Simulation summary

- SrZn2 (Fd-3m): GGA-PBEsol (remark: without LO-TO splitting) highest-frequency Γ mode without LO–TO splitting 134 1/cm
- GaAs (P63mc, #186), with the lattice vectors of InAs: RPBE bulk modulus 17 GPa [measured: unstrained GaAs (cubic, F-43m): bulk modulus 75 GPa]
- Fe6CoPt (P4/mmm, #123), +0.8% (100) biaxial strain: PW91 electronic DOS in a window of about ±0.2 eV centered on the Fermi energy 0.634 states/eV per atom, spin polarization around the Fermi energy -37.76 %, maximum spin magnetic moment on a single atom 2.740 μB
- Pt2PdNiSi4 (Pm, #6), [100], [010] shear strain component = +3.6%: PET-OMat-S (machine-learned potential) E_strain 3.496 meV/atom, shear component of the stress tensor 2.143 GPa
- Ta3Mo3C4 (P3m1, #156), (0001) biaxial strain, ε∥ = +1.6%, ε⊥ = 0: GGA-PBE electronic DOS in a window of about ±0.4 eV centered on the Fermi energy 0.485 states/eV per atom, E_strain 11.73 meV/atom, half-trace of the in-plane stress tensor (compression negative) 9.490 GPa
- antifluorite Mg2Pb: revPBE+D3(BJ) mean atomic volume 26 Å³/atom [measured: volume 26.38 Å³/atom (293 K, diffraction)]
- HfZr2TiSe8 (I-42m): PBEsol+U softest optical mode frequency at q = 0 (negative if unstable) -31.01 1/cm
- Li2N2S3O3 (C2, #5), +1% [100] uniaxial strain: r2SCAN0+D4 computed energy gap 2.1 eV
- HfTiO4 (P-421m, #113), +1% [100] uniaxial strain: PET-OMAD-S (machine-learned potential) mean atomic volume 11 Å³/atom
- ScCu2InO4 (C2/m, #12), +2% (010) biaxial strain: r²SCAN (remark: doubtful) harmonic average of the effective mass of holes over crystal directions 3.880 m0
- RuTa3O8 (R-3, #148): r²SCAN E_f -2.4 eV atom⁻¹
- H2CdO2 (Cm, #8): HSE06@PBE computed smallest valence-to-conduction band gap at the same k-point 3.342 eV
- InScO3 (R-3c, #167): WC E_f -2.6 eV atom⁻¹
- InGa2Al3N6 (Pm, #6): HSE06@PBE computed smallest valence-to-conduction band gap at the same k-point 3.079 eV
- AlB2As3 (P-6m2, #187): revPBE+D3(BJ) electronic DOS in a window of about ±0.4 eV centered on the Fermi energy 0.261 states/eV per atom
- Sr2TiNbO6 (P4/mmm, #123): TPSS E_f -3.1 eV atom⁻¹
- K2TaNbO6 (P4mm), +1% biaxial strain in the (001) plane: vdW-DF-C09 mean atomic volume 13 Å³/atom
- MgPb2TeO6 (Fm-3m), +1% biaxial strain in the (001) plane: GGA-PBEsol computed energy gap 2.1 eV
- CrS2 (P-3m1): optB88-vdW (remark: without LO-TO splitting) highest-frequency Γ mode without LO–TO splitting 330 1/cm
- WMoSe6 (Amm2, #38): GGA-PBEsol mean atomic volume 30 Å³/atom
- YCu4Al8 (I4/mmm, #139): GGA-PBEsol electronic DOS in a window of about ±0.4 eV centered on the Fermi energy 0.276 states/eV per atom
- Ta2RuN3 (P-6, #174): PET-OMat-S (machine-learned potential) softest optical mode frequency at q = 0 (negative if unstable) -127.7 1/cm
- Sb2I2F11 (C2, #5): vdW-DF2 electronic DOS in a window of about ±0.4 eV centered on the Fermi energy 0.249 states/eV per atom
- In2AlP2As (Imm2, #44), -1% [010] uniaxial strain: GGA-PBEsol (remark: doubtful) mean electronic dielectric constant ε∞ 10.85, orientationally averaged refractive index in the long-wavelength limit 3.294